Simulation summary

DFT-r2SCAN gives Sr8NiSi (P4/nmm, no. 129) a density ρ of 2.86 g/cc and a cohesive energy of 2.51 eV/atom. DFT-HSE06 gives Na2FeInO4 (P2/m, no. 10) a calculated energy gap of 3.6 eV. r2SCAN+rVV10 gives CsZnBr3 (Pm-3m, no. 221) a density ρ of 4.99 g/cc, an energy above the convex hull of competing phases of 76 meV per atom and a cohesive energy of 2.79 eV/atom. r2SCAN+rVV10 predicts that TlZnPS4 (I222, no. 23) has a V/N of 25 Å^3/atom. DFT-r2SCAN predicts that YZrFe8B2 (P6/mmm, no. 191) has a density ρ of 7.06 g/cc, an energy above the convex hull of competing phases of 100 meV per atom, a cohesive energy of 5.13 eV/atom and a total DOS at the Fermi energy of 0.52 per eV per atom. r2SCAN0 predicts that MgSiO2(OH)2 (Pm, no. 6) has a calculated minimum direct energy gap of 8.51 eV, a density ρ of 3.46 g/cc and an energy above the convex hull of competing phases of 145 meV per atom. As measured, MgSiO2(OH)2 (phase H, Pnnm) has a density of 3.47 g/cm³. DFT-r2SCAN predicts that SrHgPb (P63mc) has a density ρ of 8.98 g/cc, an energy above the convex hull of competing phases of -39 meV per atom, a cohesive energy of 2.28 eV/atom and a total DOS at the Fermi energy of 0.12 per eV per atom. DFT-r2SCAN predicts that Ba3Ga4Si2 (P-62m, no. 189) has a V/N of 27 Å^3/atom. DFT-r2SCAN gives PdVS2 (P63/mmc, no. 194) an incompressibility of 118 GPa. DFT-HSE06 gives MgSiF6 (Fm-3m, no. 225) a total magnetic moment per atom of 0.0 μ_B/atom. DFT-PBE gives L12 MnPt3 a largest atomic magnetic moment of 3.80 μB, a saturation magnetic polarisation J_s of 0.82 T, an abs((N_↑ − N_↓)/(N_↑ + N_↓)) at E_F of 16 % and a FM stabilisation energy against the most favourable competing order of 30 meV per magnetic atom. Experiment gives it an ordered moment of 3.6 μB (Cu3Au type, for Mn, 77 K, neutron diffraction and magnetization) and a saturation magnetisation of 0.8 T (annealed, atomically ordered). DFT-r2SCAN gives Rb2CrHfO4 (P2/m, no. 10) a largest atomic magnetic moment of 3.06 μB, a saturation magnetic polarisation J_s of 0.00 T and a FM stabilisation energy against the most favourable competing order of -9 meV per magnetic atom. DFT-r2SCAN predicts that Na10Fe2O7 (Cm, no. 8) has a V/N of 17 Å^3/atom. HSE06+D3 gives Cu2PdI4 (I4/m, no. 87) a V/N of 28 Å^3/atom. DFT-r2SCAN gives TiFeGe (P-62m) (no spin) a density ρ of 7.24 g/cc, a cohesive energy of 4.77 eV/atom and a total DOS at the Fermi energy of 0.684 per eV per atom. r2SCAN+U predicts that LiFeO2 (P41212, no. 92) has a formation enthalpy of -1.9 eV/atom. In the lab, LiFeO2 (alloy, Fm-3m) shows a formation enthalpy of -750.7 kJ/mol (solution calorimetry). DFT-r2SCAN predicts that Ni3Fe3O8 (Imm2, no. 44) has a V/N of 10 Å^3/atom. DFT-r2SCAN gives α-LiAlH4 (P21/c) a density ρ of 0.94 g/cc, an energy above the convex hull of competing phases of 28 meV per atom and a cohesive energy of 2.62 eV/atom. In the lab, it shows a density of 0.92 g/cm³ (monoclinic, 298 K) and a cohesive energy of 1472.7 kJ/mol (298 K). r2SCAN+U gives K2WReO6 (Fm-3m, no. 225) a total magnetic moment per atom of 0.0 μ_B/atom. rev-vdW-DF2 gives pilsenite (Bi4Te3) a total magnetic moment per atom of 0.0 μ_B/atom. r2SCAN+rVV10 predicts that Cs2CdPdF6 (Fm-3m, no. 225) has a total magnetic moment per atom of 0.0 μ_B/atom. DFT-r2SCAN predicts that KNiCuP2 (P4/nmm, no. 129) has a modulus of rigidity (G) of 27 GPa and a modulus of elasticity of 66 GPa. derived from diffusion Monte Carlo on cohesion (with LDA's fixed nodes, against r2SCAN) gives NaMgSb (P4/nmm) a cohesive-energy reduction from diffusion quantum Monte Carlo of 0.08 eV/atom. r2SCAN+U gives V2O3F (Pc, no. 7) a largest atomic magnetic moment of 1.36 μB, a saturation magnetic polarisation J_s of 0.56 T and a FM stabilisation energy against the most favourable competing order of 15 meV per magnetic atom.